DFT results

We ran r²SCAN+rVV10 on Hf3Pt2CoSe12 in No. 162 and found that its share of Se p in the states at the Fermi level is 75 %. When Cr2ScRb4F12 in No. 109 is calculated with r²SCAN+U, the largest atomic moment is 3.12 μB, the magnetisation is 0.00 T and the lead of parallel spins over the best other order is -6 meV per magnetic atom. When Th2Cs3Cl9 in No. 194 is calculated with r²SCAN+rVV10, the volume is 33.3 Å³ per atom. We ran hybrid DFT (HSE06) on Sr3K2Si8 in No. 166 and found that its computed least direct gap is 1.68 eV. When CaHSI in No. 186 is calculated with r²SCAN+rVV10, the formation energy is -1.37 eV per atom. When Ir3Se5Br in No. 8 is calculated with r²SCAN+rVV10, the volume is 20.2 Å³ per atom. When Sn3PbPd2 in No. 160 is calculated with PBEsol, from the elastic constants, the longitudinal sound speed of a polycrystal is 3.48 km/s, the shear sound speed of a polycrystal is 1.47 km/s and the Debye temperature from the elastic constants is 174 K. We ran r²SCANh on lead tetrafluoride (PbF4) in No. 139 and found that its computed band gap is 3.79 eV. We ran hybrid DFT (HSE06) on cesium hexafluorotantalate (CsTaF6) in No. 148 and found that its volume is 20.2 Å³ per atom. We ran DFT (r2SCAN) on TaInSr2O6 in No. 146 and found that its bulk modulus is 123 GPa. When BeCu2O3 in No. 36 is calculated with DFT (r2SCAN), the density is 5.38 g/cm³, the energy above competing phases is 209 meV/atom, the cohesive energy is 4.65 eV/atom and the states at Fermi level is 0.42 per eV per atom. When Ta2LiC3 in No. 12 is calculated with DFT (r2SCAN), the volume is 11.1 Å³ per atom. When LiCaFeF6 in P42/m is calculated with DFT (r2SCAN), the density is 3.04 g/cm³, the energy above competing phases is 25 meV/atom and the cohesive energy is 4.78 eV/atom. When Mg(OH)2 (brucite, P-3m1) is measured, the density is 2.4 g/cm³ (synthetic). When magnesium hydroxide (Mg(OH)2) in No. 8 is calculated with vdW-DF-cx, the density is 2.47 g/cm³. We ran DFT (r2SCAN) on LiSrN in P42/mmc and found that its computed least direct gap is 1.23 eV. When KF (Fm-3m) is measured, the density is 2.48 g/cm³ (carobbiite) and the cohesive energy is 175.8 kcal/mol (experimental atomization energy per formula unit). When KF in Fm-3m is calculated with DFT (r2SCAN), the density is 2.57 g/cm³ and the cohesive energy is 3.79 eV/atom. We ran DFT (r2SCAN) on NbBaO2N in No. 26 and found that its density is 6.35 g/cm³, its energy above competing phases is -49 meV/atom and its cohesive energy is 6.33 eV/atom. When CoK2O2 in No. 63 is calculated with r²SCAN+rVV10, the largest atomic moment is 2.18 μB, the magnetisation is 0.00 T and the lead of parallel spins over the best other order is -170.2 meV per magnetic atom. When OsTa5Si3 in No. 193 is calculated with DFT (r2SCAN), the largest atomic moment is 0.46 μB, the magnetisation is 0.00 T, the size of the spin polarisation at Fermi level is 0.0 % and the lead of parallel spins over the best other order is -2 meV per magnetic atom. Experiment gives LiH3O2 (C2/m) a volume of 7.59 Å³/atom (diffraction). We ran r²SCAN+rVV10 on LiOH·H2O in P1 and found that its volume is 7.4 Å³ per atom. We ran DFT (PBE) on LiRbS in No. 129 and found that its formation energy is -1.20 eV per atom. We ran DFT (r2SCAN) on Tl2Cd3C4N8 in No. 12 and found that its electronic permittivity by r2SCAN is 4.99. When Cs6Pd2Pt in P-6 is calculated with DFT (PBE), the computed band gap is 0.97 eV. We ran DFT (r2SCAN) on TlHf5 in No. 189 and found that its volume is 22.2 Å³ per atom. We ran r²SCAN+rVV10 on KCu4As2 in R-3m and found that its volume is 17.5 Å³ per atom. We ran DFT (PBEsol) on ZnTi2 in No. 194 and found that its volume is 15.5 Å³ per atom. We ran DFT (PBE) on Be4CuMn in No. 216 and found that its largest atomic moment is 2.93 μB, its magnetisation is 0.00 T, its size of the spin polarisation at Fermi level is 0.0 % and its lead of parallel spins over the best other order is -63 meV per magnetic atom. When lithium tellurate (Li2TeO4) in No. 74 is calculated with r²SCAN+rVV10, the formation energy is -1.68 eV per atom. When WCrCl6 in No. 162 is calculated with r²SCAN+U+rVV10, the density is 3.81 g/cm³ and the energy above competing phases is 50 meV/atom. Experimentally, Co4CeB (P6/mmm) has a volume of 12.53 Å³/atom (diffraction). When Co4CeB in No. 191 is calculated with DFT (r2SCAN), the volume is 12.4 Å³ per atom. We ran DFT (HSE06) on CrBaF6 in No. 12 and found that its band gap of the HSE06 run from which G0W0 starts is 3.11 eV. When Gd3O4Br in No. 123 is calculated with r²SCAN+rVV10, the volume is 17.4 Å³ per atom.